| Compound | Symmetry | Case | Method | Remark | Result | experiment |
|---|---|---|---|---|---|---|
| Al2B2N3As | Pmm2 | - | rev-vdW-DF2 | - | volumetric mass density 3.278 g/cc; avg. NN distance rNN 1.643 angstrom; lattice constant a 2.762 angstrom; unit-cell parameter c 5.830 angstrom; mean distance between the As site and its first-shell neighbors 1.904 angstrom | - |
| trigonal ZnGe2HfO5 | P3m1 | - | HSE06@PBE | doubtful: the step to a band edge, which was taken from another method's bands, may not hold here | computed energy gap 1.9 eV | - |
| cubic VFeCoGe | F-43m | under uniaxial strain of -2.25% in the [111] direction, other dimensions fixed | DFT-LDA | - | net magnetic moment μ 0.5 μB/atom | unstrained VFeCoGe (alloy, Im-3m): saturation moment per atom 0.4481 μB (100 K, magnetization isotherm to 3 T) |
| BiAlO3 | R3m | -1.5% biaxial strain in the (0001) plane | PBE+D3(BJ) | - | average electron effective mass 0.29 m_e | - |
| tetragonal Sc2YN3 | I4/mmm | - | GGA-PBE | doubtful: the gap is so narrow that the bands may be crossed or inverted | computed energy gap 0.0 eV | - |
| GeSSe | Cc | - | PET-OMAD-S (machine-learned potential) | - | G_Hill 14.18 GPa; VRH-averaged elastic modulus E 33.95 GPa; isotropic Poisson ratio (VRH) 0.197; polycrystalline longitudinal elastic wave velocity vl 3.046 km/s; speed of sound (shear waves, polycrystal) 1.871 km/s; Debye temperature from elastic wave velocities 210.0 K | - |
| tetragonal RuNi | P4/mmm | - | GGA-PBE | - | ΔEf 0.2 eV per atom | - |
| hexagonal WS2 | P6_3/mmc | - | DFT-LDA | - | V/N 17 Å3/atom | volume 17.68 Å³/atom (diffraction) |
| Co2Ag3Cu | P2/m | - | GGA-PBEsol | - | ΔEf 0.4 eV per atom | - |
| tetragonal SnF2 | P4_12_12 | +0.8% axial strain in the [100] direction | HSE | - | computed energy gap 4.3 eV | - |
| tetragonal V2O5 | I4/mmm | - | GGA-PBEsol | - | V/N 15 Å3/atom | V2O5 (Pmmn): volume 12.91 Å³/atom (diffraction) |
| shandite Co3Sn2S2 | - | FM ordering | GGA-PBEsol | - | density of states within about 0.4 eV of the Fermi energy 0.539 states/eV per atom; spin polarisation near the Fermi level 17.14 %; largest local spin magnetic moment μ_spin 0.315 μB | Co3Sn2S2 (rhombohedral shandite, R-3m): ordered moment 0.3 μB (for Co, earlier transport measurements as cited) |
| cubic Co2P | Fm-3m | +1.5% equibiaxial strain in (001) | DFT-LDA | - | lowest q = 0 optical phonon frequency ν_opt (minus sign if imaginary) 303.0 cm-1 | - |
| monoclinic ZrWFe2Si2 | Pm | - | GGA-PBE | - | V/N 14 Å3/atom | - |
| cubic BaZrO3 | Pm-3m | started as Pm-3m | GGA-PBEsol | - | V/N 15 Å3/atom | volume 14.73 Å³/atom (diffraction) |
| tetragonal SrTi2Si2 | P4mm | - | GGA-PBE | - | V/N 27 Å3/atom | - |